At the GW (G0W0 from PBEsol) level, InScO3 (space group R3m) shows a calculated band gap of 3.50 eV. According to DFT (PBE), cubic lead titanium oxide (space group No. 221) (starting from the Pm-3m structure) has a calculated smallest direct gap of 1.690 eV. According to MACE-MPA-0 (machine-learned potential), rocksalt chromium(III) nitride (remark: not the ground state; without LO-TO splitting) has a top optical phonon of 223 cm-1. In the lab, CrN (Fm-3m) shows a highest zone-centre phonon of 403 cm⁻¹ (film, 300 K, far-infrared ellipsometry). At the MACE-MPA-0 (machine-learned potential) level, ZrHfSiGe (space group No. 6) shows an energy of formation of -0.80 eV/atom. At the PBE0@PBE level, a 2D slab of GaAl2In3Se4Te2 (uniaxial strain of +1.5% parallel to the shortest primitive vector) shows a calculated band gap of 3.02 eV. According to MACE-MPA-0 (machine-learned potential), LaNbO4 (space group P-4m2) (remark: without LO-TO splitting) has a top optical phonon of 618 cm-1. Measurements on LaNbO4 (monoclinic fergusonite, C2/c) find a highest zone-centre phonon of 803.4 cm⁻¹ (powder, 300 K, Raman spectroscopy). According to DFT (PBE), SiGe (space group No. 119) has a density of states within about 0.2 eV of the Fermi level of 0.377 states/eV per atom and a mean Fermi velocity of 13.24 10⁵ m/s. According to SevenNet-0 (machine-learned potential), Ni2BaGeAs (space group No. 12) (-2% [010] uniaxial strain) has an energy relative to the unstrained cell of 1.600 meV/atom and a uniaxial stress, positive in tension of -1.199 GPa. At the DFT (PBE) level, DyZrFeSn4 (space group Cmcm) shows an energy of formation of -0.35 eV/atom. According to r2SCAN meta-GGA, IrRu (space group No. 123) (lattice fixed to that of NbIr) has a density of states within about 0.2 eV of the Fermi level of 1.140 states/eV per atom and a mean Fermi velocity of 5.829 10⁵ m/s. According to GFN1-xTB (tight binding), Si2GeSn (space group No. 156) (+1% biaxial strain parallel to (0001)) (remark: without LO-TO splitting) has a top optical phonon of 371 cm-1. At the r2SCAN meta-GGA level, Nb3WO8 (space group P2/m) (+1% biaxial strain in the (001) plane) shows a longest distance from Nb to its first shell of neighbours of 2.093 Å and a strain normal to the (001) plane of -1.230 %. At the DFT (PBE) level, MnP-type tungsten monophosphide (space group No. 62) shows a density of states within about 0.2 eV of the Fermi level of 0.404 states/eV per atom. According to PBE0, Al4Cl7 (space group No. 166) (external pressure of 4 GPa) has a calculated band gap of 4.08 eV. At the DFT (PBE) level, phenacite-type trigermanium tetranitride ((0001) plane strained biaxially by +1%, remaining dimensions unchanged) shows a mean in-plane stress, positive in tension of 4.189 GPa. At the HSE06@PBE level, W2S3Se (space group Pmm2) shows a calculated band gap of 1.38 eV. At the PET-OMat-S (machine-learned potential) level, Al2Co3Mn3 (space group No. 115) shows an energy of formation of -0.18 eV/atom. At the PET-OMat-S (machine-learned potential) level, GaInN2 (space group No. 156) (lattice fixed to that of InAlN2) shows an elastic constant C44 of 57.02 GPa. According to DFT (PBEsol), Ga2Mg4O7 (space group No. 194) has a lattice constant a of 3.231 Å, a lattice constant c of 32.33 Å, a density of 3.962 g/cm³, a mean distance to the nearest neighbour of 1.959 Å, a shortest distance from Ga to its first shell of neighbours of 1.865 Å and a longest distance from Ga to its first shell of neighbours of 2.093 Å. At the GW (G0W0 from LDA) level, TiSiO4 (space group F-43m) shows a calculated smallest direct gap of 7.502 eV. At the DFT-LDA level, Suzuki-type FeLi6Cl8 shows a calculated band gap of 0.00 eV. According to DFT-LDA, InBr (space group Cmcm) (remark: without LO-TO splitting) has a top optical phonon of 110 cm-1. At the HSE06@PBE level, ZrS2 (zirconium disulphide) (space group No. 29) (+0.75% [100] uniaxial strain) shows a calculated band gap of 1.85 eV. In the lab, unstrained ZrS2 (1T octahedral layered, P-3m1) shows a band gap of 1.68 eV. According to CHGNet 0.3.0 (machine-learned potential), ZrN (zirconium(III) nitride) (space group No. 194) (-1% biaxial strain parallel to (0001)) has a lowest optical phonon at the zone centre (negative if imaginary) of 108.3 cm⁻¹. According to GFN1-xTB (tight binding), Ga2AlAs3 (space group I-4m2) (+2% uniaxial strain along [110]) has an energy relative to the unstrained cell of 1.629 meV/atom and a uniaxial stress, positive in tension of 1.140 GPa. At the PET-OMat-S (machine-learned potential) level, In3AuNi2 (space group No. 65) shows a lowest optical phonon at the zone centre (negative if imaginary) of 56.27 cm⁻¹. According to PBE+D3(BJ), MoW2NbSe8 (space group No. 44) (+0.75% biaxial strain parallel to (010)) has a volume of 20.3 Å³/atom. According to PET-MAD-S 1.6+D3(BJ) (machine-learned potential), AlGaAs2 (space group No. 8) (ordered R3m structure) has a volume of 22.5 Å³/atom. According to DFT (PBE), ZnCdMn2O4 (space group No. 123) (lattice fixed to that of Mg2CdZnO4) has a density of states within about 0.2 eV of the Fermi level of 0.176 states/eV per atom, a spin polarisation near the Fermi level of 52.96 % and a largest spin moment on one atom of 4.434 μB. According to PBEsol+D3, ZnCdTe2 (space group No. 156) has a lowest optical phonon at the zone centre (negative if imaginary) of 21.16 cm⁻¹. At the DFT (PBEsol) level, a 2D slab of SnO (tin(II) oxide) (in-plane strain: -1%, biaxial) shows a calculated band gap of 3.00 eV. At the DFT-LDA level, SnMgSSe (space group No. 160) shows an elastic constant C33 of 104.0 GPa and an elastic constant C44 of 45.14 GPa.